First-principles data

Formula, Space group, Theory, Volume after relaxation with a machine learning potential [Å^3/atom], ML-potential energy of formation for structures optimised with the same potential [eV/atom], Energy relative to competing phases from a machine-learning potential at its own optimized geometries [meV atom⁻¹], measured
Ti5GaN2, Cmcm, "the learned potential PET-MAD, at its own relaxed structure and not DFT's", 13.12, -1.282, 0.0, -
CrP2, Pnnm, "the learned potential PET-OMATPES, at its own relaxed structure and not DFT's", 14.90, -0.421, 44, -
Ba3ZrO5, Fmmm, "the learned potential PET-MAD, at its own relaxed structure and not DFT's", 19.84, -3.067, 201, -
WO, Pm-3m, "the learned potential PET-MAD, at its own relaxed structure and not DFT's", 11.64, -1.221, 357, -
TaSiO4, I4_1/amd, "the learned potential PET-MAD, at its own relaxed structure and not DFT's", 10.45, -2.775, 195, -
ScGeBO5, P-1, "the learned potential PET-MAD, at its own relaxed structure and not DFT's", 9.86, -2.641, 98, -
YGe2N3, P6_322, "the learned potential PET-MAD, at its own relaxed structure and not DFT's", 14.11, -0.722, 29, -
Ti8Zn12Sn21, P-4, "the learned potential PET-MAD, at its own relaxed structure and not DFT's", 23.88, -0.020, 160, -
In2RuSe4, P2_1/c, "the learned potential PET-MAD, at its own relaxed structure and not DFT's", 23.30, -0.505, 116, -
Sc3C4, P4/mmm, "the learned potential PET-MAD, at its own relaxed structure and not DFT's", 12.13, -0.578, -26, -
Ca2C3, C2/m, "the learned potential PET-MAD, at its own relaxed structure and not DFT's", 14.60, -0.279, -138, -
SrLaYBiSe6, P2_1/c, "the learned potential PET-MAD, at its own relaxed structure and not DFT's", 27.80, -1.731, 29, -
Ni2Bi, Pmma, "the learned potential PET-OMATPES, at its own relaxed structure and not DFT's", 19.55, 0.035, 35, -
AgGe, Pmma, "the learned potential PET-MAD, at its own relaxed structure and not DFT's", 20.44, 0.104, 104, -
ZrMo2O6, Pnma, "the learned potential PET-MAD, at its own relaxed structure and not DFT's", 10.93, -2.534, 125, -
Ag2SeO3, P-1, "the learned potential PET-MAD, at its own relaxed structure and not DFT's", 15.37, -0.524, 32, "Ag2SeO3 (P21/c): volume = 14.53 Å³/atom (diffraction), formation enthalpy = -365.26 kJ/mol"